DFT (PBE) gives Te substituting for Cl in TlCl [Fm-3m] (1 in 16) a length of lattice vector a of 6.534 Å, an average distance from the dopant site to its 6 nearest neighbors of 3.324 Å and a volumetric strain based on volume per atom of 0.265 %.
DFT (PBE) predicts that Pb substituting for Al (site 2 of 4) in YGaAl4N6 [Cm] (1 in 8) has a length of lattice vector a of 17.27 Å, a unit cell dimension b of 3.294 Å, a lattice parameter c of 5.307 Å, an average distance from the dopant site to its 4 nearest neighbors of 2.319 Å and a volumetric strain based on volume per atom of 5.318 %.
DFT (PBEsol) gives L11 PtCu [No. 166] a length of lattice vector a of 2.696 Å and a lattice parameter c of 12.78 Å. In the lab, PtCu (R-3m) shows a = 2.7, c = 12.9 Å (L1_1 (rhombohedral, ordered)).
DFT (PBEsol) predicts that a (111) thin film of intermetallic LiAu3 (roughly 9 angstroms thick) has a length of lattice vector a of 5.632 Å, an average nearest-neighbor distance of 2.796 Å and a distance between the outermost atomic planes of 7.290 Å.
DFT (PBEsol) gives LaSbTe [No. 129] a length of lattice vector a of 4.364 Å, a lattice parameter c of 9.457 Å, a mass density of 7.161 g/cc, an average nearest-neighbor distance of 3.171 Å and a smallest interatomic separation of 3.086 Å. Experiment gives it a = 4.399, c = 9.566 Å (single crystal, 273 K, single-crystal X-ray diffraction).
DFT (PBEsol) gives tin incorporated on the phosphorus sublattice in MoPO5 [No. 85] (on 1 of 4 sublattice sites) a length of lattice vector a of 6.288 Å, a lattice parameter c of 4.242 Å, an average distance from the dopant site to its 4 nearest neighbors of 1.931 Å and a volumetric strain based on volume per atom of 3.365 %.
PBE+D3(BJ) gives HfSSe [No. 156] a length of lattice vector a of 3.662 Å and a lattice parameter c of 17.77 Å.
DFT-LDA predicts that a 2D sheet of bismuth tantalum selenide (BiTaSe4) has a length of lattice vector a of 3.697 Å, a unit cell dimension b of 6.864 Å, an average nearest-neighbor distance of 2.602 Å, a distance between the outermost atomic planes of 3.171 Å and a mean nearest-neighbour (NN) distance of tantalum for a coordination number of 6 of 2.569 Å.
DFT (PBEsol) gives intermetallic Ru3RhCo2Al6 [No. 65] a length of lattice vector a of 5.846 Å, a unit cell dimension b of 17.54 Å, a lattice parameter c of 2.964 Å, a mass density of 7.496 g/cc, an average nearest-neighbor distance of 2.524 Å and a mean nearest-neighbour (NN) distance of ruthenium for a coordination number of 8 of 2.544 Å.
PBE+D3(BJ) predicts that TiSnS2Se2 [C2/m] has a length of lattice vector a of 13.10 Å, a unit cell dimension b of 3.580 Å, a lattice parameter c of 6.449 Å, a mass density of 4.853 g/cc, an average nearest-neighbor distance of 2.529 Å and a β angle of the conventional unit cell of 118.4 deg.
DFT (PBE) gives intermetallic Rh2Cu [No. 140] a length of lattice vector a of 6.026 Å, a lattice parameter c of 4.587 Å, a mass density of 10.74 g/cc, an average nearest-neighbor distance of 2.453 Å and a smallest interatomic separation of 2.294 Å.
DFT (PBEsol) predicts that arsenic incorporated on the carbon sublattice in BaNCSCl [No. 11] (12.5% As doping) has a length of lattice vector a of 5.908 Å, a unit cell dimension b of 4.602 Å, a lattice parameter c of 8.608 Å, a mean shortest interatomic distance from the doping site of 1.696 Å and a volumetric strain based on volume per atom of 1.417 %.